Computed values

| Compound | Symmetry | Case | Method | Remark | Result | observed |
|---|---|---|---|---|---|---|
| LaAg3Zn2 | P63/mmc | - | PET-OMAD-S (machine-learned potential) | - | shear modulus (Hill average) 16.48 GPa; Young's modulus (Hill average) 46.08 GPa; elastic constant C11 107.3 GPa; elastic constant C12 87.78 GPa; elastic constant C13 54.85 GPa; elastic constant C33 85.97 GPa | - |
| Mg13Mn(110) surface | C2/m | 14.2 Å film | rMS-RPBEl | not the ground state | work function 3.61 eV | - |
| barium chromate | Cmcm | - | HSE | - | volume 18.0 Å³/atom | BaCrO4 (Pnma): volume = 15.38 Å³/atom (diffraction) |
| copper sulfate | - | N_O (1-fold site) in a sheet, 1 in 16 | HSE | not the ground state; doubtful | electron affinity 7.63 eV | - |
| ScPd5Te | P4/mmm | P_Te, 1 in 4 | GGA-PBEsol | - | density of states within about 0.4 eV of the Fermi level 0.342 states/eV per atom | - |
| theta-CuGa2(001) surface | - | 11.5 Å film | r²SCAN | doubtful | work function 4.80 eV | - |
| K2SBrCl5 | I4mm | - | PBEsol+D3(BJ) | - | hole mass (harmonic mean over directions) 1.400 m_e; energy of mixing from K2SCl6 and K2SBr6 in the Fm-3m structure 4.918 meV/atom | - |
| ScMnRh2 | Fm-3m | Au substituting for Rh, 1 in 16 | GGA-PBEsol | - | density of states within about 0.4 eV of the Fermi level 0.459 states/eV per atom; spin polarisation near the Fermi level 36.18 %; largest spin moment on one atom 3.770 μB | - |
| Bi2Sb2STe5 | Cm | neutral Sb vacancy (site 2 of 2), 30-atom cell | r2SCAN+D3(BJ) | - | mean outward shift of the defect site's first shell of neighbours -0.009 Å; largest shift of a host atom 0.188 Å | - |
| Ag4In | I4/m | - | GGA-PBEsol | - | elastic constant C33 121.6 GPa; elastic constant C44 48.09 GPa; Poisson's ratio (Hill average) 0.392 | - |
| SrHOCl | P63mc | (11-20) surface, 6.2 Å film | HISS | - | ionization energy 7.52 eV | - |
| In3AlP3As | Pmm2 | - | HSE | - | theoretical widest gap near the Fermi level 1.524 eV; theoretical gap between filled and empty levels 1.524 eV | - |
| Zn6Se5Te | P31m | V_Zn^× (site 2 of 3), 36-atom cell, from the pure elements | HSE | doubtful: it includes the strain energy of another functional's geometry | formation energy 4.27 eV | - |
| cobalt tellurite | Pnma | - | GGA-PBEsol | not the ground state | volume 11.5 Å³/atom | - |
| Nb2VC2 | C2/m | - | HISS | - | density of states within about 0.2 eV of the Fermi level 0.266 states/eV per atom | - |
| NbVC(010) surface | C2/m | 9.0 Å film | PET-OMAD-S (machine-learned potential) | - | surface energy 3.11 J/m2 | - |
| Pt3Ni4 | R3m | Fe_Ni (site 3 of 4), 25% Fe | LDA | - | density of states within about 0.4 eV of the Fermi level 1.388 states/eV per atom; spin polarisation near the Fermi level -37.37 %; net spin moment of the cell 5.283 μB; largest spin moment on one atom 2.611 μB | - |
| Cd3SSe2 | P31m | As_Se (site 2 of 2), 1 in 12 | r²SCAN | - | lattice constant a 7.407 Å; lattice constant c 6.994 Å; mean distance from the doped site to its 4 nearest neighbours 2.597 Å; change in volume per atom -0.125 % | - |
| Ca2BiAs | P4/mmm | - | r2SCAN+SOC | - | formation energy -0.97 eV/atom | - |
| Co8Ni | I4/mmm | V_Co^× (next to 11 Co and 1 Ni), 27-atom cell | GGA-PBEsol | - | mean outward shift of the defect site's first shell of neighbours -0.005 Å; largest shift of a host atom 0.008 Å | - |
| La3CuO6(110) surface | P2/m | 6.3 Å film | HSE | - | surface energy 0.69 J/m2 | - |
| Zr2Ni7(001) surface | C2/m | 17.9 Å film | SOGGA | - | density of states within about 0.2 eV of the Fermi level 1.036 states/eV per atom | - |
| Li2BaAsP | Fmm2 | - | HSE | - | theoretical band gap 0.85 eV | - |
| RhCoNiAl | I-4m2 | V_Rh^×, 32-atom cell | GGA-PBEsol | - | density of states within about 0.4 eV of the Fermi level 1.143 states/eV per atom; spin polarisation near the Fermi level -43.96 %; net spin moment of the cell 16.43 μB; largest spin moment on one atom 1.382 μB | - |
| IrNi2CuAl4 | Pmm2 | V_Ni^× (site 2 of 4), 32-atom cell, from the pure elements | r2SCAN+rVV10 | - | formation energy 1.09 eV | - |
| BiSBr | P21/m | sheet, 2 layers | HISS | - | theoretical smallest direct gap 3.011 eV; hole mass (harmonic mean over directions) 1.155 m_e | BiSBr (Pnma): smallest direct gap = 2.03 eV (film, photothermal deflection spectroscopy) |
| Sc7NiI12 | R-3 | I_Sc^× (6-fold site), 40-atom cell, from the pure elements | HSE | doubtful: it includes the strain energy of another functional's geometry | formation energy 2.21 eV | - |
| Ge5Si(010) surface | P21/m | 4.0 Å film, hydrogen-capped | HISS | - | ionization energy 5.53 eV | - |
| ordered Ga0.25Al0.75As | R3m | Sn_Al (site 4 of 6), 1 in 18 | r²SCAN | doubtful | net spin moment of the cell 0.403 μB; largest spin moment on one atom 0.066 μB | - |
| wurtz-stannite Li2CdGeS4 | - | Li_Ge^×, 32-atom cell, from the pure elements | MACE-MPA-0 (machine-learned potential) | - | formation energy 2.36 eV | - |
| Pb3Sn2S3Se2 | Cm | As_Se (next to 6 Pb), 1 in 6 | r²SCAN | - | mean distance from the doped site to its 6 nearest neighbours 2.971 Å | - |
| Ge7SbSSe6Te | P1 | far pair | TM | - | theoretical widest gap near the Fermi level 0.413 eV; theoretical gap between filled and empty levels 0.000 eV | - |